Computed values

* Ca3As2P [P-62m]: TM volume 25.1 Å³/atom
* tetragonal YHf2TaO8 [I-4m2]: r2SCAN+D3(BJ) (remark: without LO-TO splitting) top optical phonon 911 cm-1
* tetragonal Na2MnSnSe4 [I-4]: DFT-PBEsol energy of formation -0.63 eV/atom
* rhombohedral HgGa4Sb4S [R3m]: PET-OMat-S (machine-learned potential) volume 29.5 Å³/atom
* stishovite (silicon(IV) oxide) [P4_2/mnm], uniaxial strain ∥ [100]: -2%: DFT-PBEsol volume 7.8 Å³/atom; vs measured: unstrained SiO2 (P42/mnm): volume 7.75 Å³/atom (diffraction)
* Ba2AgCu [R3m]: HISS volume 40.6 Å³/atom
* orthorhombic Na3NbS2Se2 [Fmm2]: DFT-PBEsol hole mass (harmonic mean over directions) 0.705 m_e, shear modulus (Hill average) 8.41 GPa, Young's modulus (Hill average) 22.48 GPa, Poisson's ratio (Hill average) 0.337, longitudinal speed of sound in a polycrystal 3.189 km/s
* tetragonal Hf2WAu [P4/mmm]: PET-OMat-S (machine-learned potential) volume 19.1 Å³/atom
* trigonal LaY2LuO6 [P3m1], (0001)-plane biaxial strain: -1%: DFT-PBEsol static permittivity 21.0
* tetragonal CuCo2Al3 [P4/mmm]: PET-OMat-S (machine-learned potential) shear modulus (Hill average) 80.86 GPa, Young's modulus (Hill average) 205.4 GPa, elastic constant C11 230.4 GPa, elastic constant C12 103.8 GPa, elastic constant C13 123.2 GPa, elastic constant C33 184.6 GPa
* triclinic SnGe3RuP4 [P1]: DFT-PBEsol volume 18.8 Å³/atom
* GeF4 [I-43m], at 4 GPa: DD-RSH-CAM calculated band gap 12.93 eV